DFT results

formula; space group; system; theory; result; experiment
BiPtY; F-43m, cubic; +0.8% axial strain in the [001] direction; PBEsol; "density 11.11 g cm⁻³; average nearest-neighbor distance 2.882 Å; minimum distance from Pt to its nearest neighbors 2.882 Å; longest Pt–X distance (X = first-shell neighbor) 2.882 Å; mean transverse strain ε_trans -0.242 %"; -
Al7Rh3TiW; P312, trigonal; -; PBE; "density 6.664 g cm⁻³; average nearest-neighbor distance 2.667 Å; lattice constant a 4.929 Å; c-axis length 8.637 Å; average of the 12 shortest interatomic distances from the Ti site 2.816 Å"; -
HfO6Pb2Ru; Fm-3m, cubic; +1.5% axial strain in the [110] direction; PBEsol; "density 10.11 g cm⁻³; average nearest-neighbor distance 2.143 Å; minimum distance from Ru to its nearest neighbors 1.959 Å; longest Ru–X distance (X = first-shell neighbor) 1.969 Å; mean transverse strain ε_trans -0.495 %"; -
Sr2ZrTiO6; P4mm; -; PBEsol; "density 5.231 g cm⁻³; average nearest-neighbor distance 2.100 Å; lattice constant a 4.000 Å"; -
AlInO3; R-3c; -; r2SCAN; "density 6.357 g cm⁻³; average nearest-neighbor distance 1.940 Å; lattice constant a 5.172 Å; c-axis length 12.84 Å; average of the 6 shortest interatomic distances from the Al site 1.909 Å"; -
Al4Te; P42/nmc; -; PBEsol; "density 3.774 g cm⁻³; average nearest-neighbor distance 2.650 Å; lattice constant a 6.085 Å; c-axis length 5.597 Å; average of the 7 shortest interatomic distances from the Al site 2.990 Å"; -
HgPtSeTe; P4/mmm, tetragonal; -; r2SCAN; "density 11.16 g cm⁻³; average nearest-neighbor distance 2.805 Å; lattice constant a 3.966 Å; c-axis length 5.697 Å; average of the 6 shortest interatomic distances from the Hg site 2.819 Å"; -
CSi5; P3m1, trigonal; -; PBEsol; "density 2.548 g cm⁻³; average nearest-neighbor distance 2.124 Å; lattice constant a 3.568 Å; c-axis length 9.010 Å; average of the 4 shortest interatomic distances from the C site 2.075 Å"; -
Al2InO6Sc; I-42m, tetragonal; -; PBEsol; "density 5.353 g cm⁻³; average nearest-neighbor distance 1.924 Å; lattice constant a 5.169 Å; c-axis length 7.193 Å; average of the 8 shortest interatomic distances from the In site 2.397 Å"; -
HLi; Fm-3m, cubic; +1% (001) biaxial strain; PBEsol; "density 0.822 g cm⁻³; average nearest-neighbor distance 1.986 Å; minimum distance from Li to its nearest neighbors 1.986 Å; longest Li–X distance (X = first-shell neighbor) 2.010 Å; out-of-plane strain normal to (001) -0.233 %"; unstrained HLi (Fm-3m): density 0.77 g/cm³ (293 K, approximate)
BaSnHf2O6; P4/mmm; -; r2SCAN; "density 8.324 g cm⁻³; average nearest-neighbor distance 2.232 Å; lattice constant a 4.136 Å; c-axis length 8.267 Å; average of the 12 shortest interatomic distances from the Sn site 2.914 Å"; -
Ge2S3Sn; Cm, monoclinic; -; r2SCAN; "density 4.335 g cm⁻³; average nearest-neighbor distance 2.517 Å; b 3.819 Å; c-axis length 9.563 Å; lattice angle β of the conventional cell 95.41 °; mean distance between the S site and its first-shell neighbors 2.827 Å"; -
BGa2InN4; Cm, monoclinic; -; PBEsol; "density 6.189 g cm⁻³; average nearest-neighbor distance 1.779 Å; lattice constant a 11.29 Å; b 3.111 Å; c-axis length 5.478 Å; lattice angle β of the conventional cell 116.4 °"; -
Cd3MgSe4; P-43m; -; PBEsol; "density 5.109 g cm⁻³; average nearest-neighbor distance 2.594 Å; lattice constant a 6.038 Å; average of the 4 shortest interatomic distances from the Mg site 2.574 Å"; -
B2 ZnZr; -; -; PBEsol; "density 7.307 g cm⁻³; average nearest-neighbor distance 2.849 Å; lattice constant a 3.289 Å; average of the 8 shortest interatomic distances from the Zr site 2.849 Å"; a = 3.336 Å (diffraction)
C40 NbSi2; P6222; -; PBE; "density 5.598 g cm⁻³; average nearest-neighbor distance 2.589 Å; lattice constant a 4.813 Å; c-axis length 6.611 Å; average of the 14 shortest interatomic distances from the Si site 2.866 Å"; density 5.5 g/cm³ (hexagonal), a = 4.797, c = 6.592 Å (CrSi2 type)